compound; symmetry; functional; remark; result; experiment
O48 Rh16 Te1 W7; Fmmm; r²SCAN; -; volume per atom 10.8 Å³ per atom; -
Ba3 O7 Sr4; R-3m; r²SCAN; -; net magnetization 0.00 μB per atom; -
Li1 O4 Ti1 V1; P43; r2SCAN+U; -; net magnetization 0.00 μB per atom; -
As2 In2 Se1 Zn1; Imm2; r²SCAN; -; K0 58 GPa; -
Al1 Ge1 Te3; P-31m; r²SCAN; -; "calculated density 5.11 g/cc; signed distance to the hull of all other phases (positive above) 3 meV/atom; E_coh per atom 3.16 eV atom⁻¹"; -
Be2 Mg1 Se3; Cc; r²SCAN; -; net magnetization 0.00 μB per atom; -
Ta2AlC; P63/mmc; LDA; -; K0 214 GPa; bulk modulus 251 GPa (by compression in a diamond-anvil cell)
shcherbinaite (vanadium pentoxide); -; r2SCAN+rVV10; -; theoretical band gap Eg 2.05 eV; optical gap 2.2 eV (orthorhombic, single crystal, optical absorption edge)
GdMnO3; Pnma; r2SCAN+U+rVV10; -; "calculated density 7.49 g/cc; signed distance to the hull of all other phases (positive above) -56 meV/atom"; -
K2CrO3; Cmc21; HSE; -; theoretical band gap Eg 2.85 eV; -
BaGaGe; P63/mmc; r2SCAN+rVV10; -; K0 48 GPa; -
Ga1 Ni3; P63/mmc; r²SCAN; the magnetic order is undecided; net magnetization 0.00 μB per atom; "Ga1 Ni3 (Pm-3m): saturation moment per atom 0.029 μB (doped with 0.1 at.% Fe; printed per Fe atom, magnetization)"